Simulation summary

As measured, Pd2Si (P-62m) has a volume of 13.94 Å³/atom (diffraction). r2SCAN gives cubic Pd₂Si (Fm-3m, #225) a V/N of 15 Å3/atom.